{"formula": "C4H10Br2CuN10", "sg": "P-1", "case": "at 4 GPa", "xc": "r2SCAN+D3(BJ)", "volume [Å³/atom]": 9.2, "experiment": "C4H10Br2CuN10 (P-1) at ambient pressure: volume 11.06 Å³/atom (295 K, diffraction)"}
{"formula": "CsIBr6", "sg": "P-1", "case": "started as P-1", "xc": "DD-r2SCANH", "computed band gap [eV]": 3.41}
{"formula": "intermetallic BaCaRh4In2", "sg": "P2/m, #10", "case": "+1.2% isotropic strain within the (001) plane", "xc": "DFT-r2SCAN", "volume [Å³/atom]": 24.7}
{"formula": "Ta2Ni7", "sg": "C2/m", "xc": "EAM (force field)", "remark": "without LO-TO splitting", "highest zone-center phonon [cm-1]": 439}